Simulation summary

According to GGA-PBEsol, ZB indium(III) arsenide (-0.75% strain applied along the [111] axis) has a V/N of 28.2 A^3/atom. Measurements on unstrained InAs (F-43m) find a volume of 27.79 Å³/atom (diffraction).
According to MACE-MPA-0 (machine-learned potential), Al4P3As in I-42m (+1% biaxial strain in the (001) plane) has a V/N of 21.4 A^3/atom.
At the r²SCAN level, alpha-NbPd₃ (+0.8% biaxial strain parallel to (100)) shows a V/N of 15.4 A^3/atom. As measured, unstrained NbPd3 (I4/mmm) has a volume of 15.01 Å³/atom (diffraction).
At the rev-vdW-DF2 level, indium(I) bromide in Pm3̄m shows a V/N of 30.7 A^3/atom. When InBr (Cmcm) is measured, the volume is 32.67 Å³/atom (diffraction).
According to GGA-PBE, In4SbP3 in P-43m has a V/N of 29.0 A^3/atom.
At the GGA-PBEsol level, LiMnAs in P4/nmm (+2% uniaxial strain along [110]) shows a V/N of 14.5 A^3/atom.
At the SevenNet-l3i5 (machine-learned potential) level, Sb₂V₂P₃Cl₃ in Pmm2 shows a V/N of 22.9 A^3/atom.
According to r²SCAN, ordered Ta₀.₅Nb₂.₅Mo₃Al₂ in C2 (+2.4% biaxial strain parallel to (001)) has a V/N of 16.8 A^3/atom.
At the PET-OMat-S (machine-learned potential) level, VReIr6 in P-6m2 (-0.75% biaxial strain in the (10-10) plane) shows a V/N of 14.2 A^3/atom.
At the LDA level, CuAu-ordered Ga2AsSb in P-4m2 (-1.2% biaxial strain in the (001) plane) shows a V/N of 24.6 A^3/atom.
At the MACE-MPA-0 (machine-learned potential) level, ordered W₀.₇₅Mo₀.₂₅O₃ in P4 (+0.75% biaxial strain parallel to (001)) shows a V/N of 14.5 A^3/atom.
According to PET-OMat-S (machine-learned potential), LaScAl2O6 in P4/mmm (at 15 GPa) has a V/N of 9.7 A^3/atom.